DFT results

wurtzite MgTe in P63mc by PW91 -> volume 34.3 Å³ per atom; vs measured: volume 33.00 Å³/atom (diffraction)
ordered Si₀.₅Ge₀.₅ in P-6m2, no. 187 by GFN1-xTB (tight binding) -> volume 23.2 Å³ per atom
Rb₆Te₂Se in Immm, no. 71 by DFT-LDA -> volume 44.3 Å³ per atom
ordered Sc₀.₅In₀.₅N in R3m, no. 160, -1.6% biaxial strain in the (0001) plane by GGA-PBEsol -> volume 14.5 Å³ per atom
fluorite-type LuH₂ by MS2 -> volume 10.3 Å³ per atom; vs measured: volume 10.62 Å³/atom (diffraction)
Ga3P2N in I-4m2 by GGA-PBEsol -> volume 16.8 Å³ per atom
NiAs-type SnCu, at 6 GPa by vdW-DF-cx -> volume 17.8 Å³ per atom; vs measured: SnCu (P63/mmc) at ambient pressure: volume 19.33 Å³/atom (diffraction)
Cs3RbI4 in Pm-3m by PET-OMAD-S (machine-learned potential) -> volume 54.0 Å³ per atom